DFT results

* Ra₃SrO₄ [Cmmm, No. 65]: PET-MAD-S 1.6 (machine-learned potential) cell volume per atom 22 Å³/atom
* TaWMo₂ [C2/m, No. 12]: PBEsol cell volume per atom 16 Å³/atom
* Hf₄GaSi [I422, No. 97]: HSE06 cell volume per atom 19 Å³/atom
* RbLiCdF₆ [P312, No. 149]: r²SCAN cell volume per atom 17 Å³/atom
* MgZn₅S₄Se₂ [P3m1, No. 156], +2% (0001) biaxial strain: optPBE-vdW cell volume per atom 23 Å³/atom
* CaTlO₆Cl [P312, No. 149]: GAM cell volume per atom 13 Å³/atom
* PbCdSn₂Se₄ [P2/m, No. 10]: LDA cell volume per atom 25 Å³/atom
* Ti₃GeO₈ [Pmmm, No. 47]: optPBE-vdW cell volume per atom 11 Å³/atom
* Sc₂AuIn [P4/mmm, No. 123]: SG4 cell volume per atom 20 Å³/atom
* SrGaB₂S₆ [R3̄, No. 148]: PBEsol cell volume per atom 21 Å³/atom
* CdAg [R3̄m, No. 166]: r²SCAN+D3(BJ)-ATM+SOC cell volume per atom 19 Å³/atom; vs measured: CdAg (Pm-3m): volume = 18.46 Å³/atom (diffraction)
* HfAuGa [F4̄3m, No. 216]: PBEsol cell volume per atom 20 Å³/atom
* MgSnAs₂ [Pna2₁, No. 33]: LDA cell volume per atom 27 Å³/atom
* Y₄In₃GaSe₂ [Pm, No. 6], ε_[010] = +1.6%, uniaxial: HSE06 cell volume per atom 25 Å³/atom
* ScInS₂ [P6₃/mmc, No. 194], -3% (0001) biaxial strain: HSE06 cell volume per atom 22 Å³/atom
* L12 HfIr₃: PBEsol cell volume per atom 15 Å³/atom; vs measured: volume = 15.23 Å³/atom (diffraction)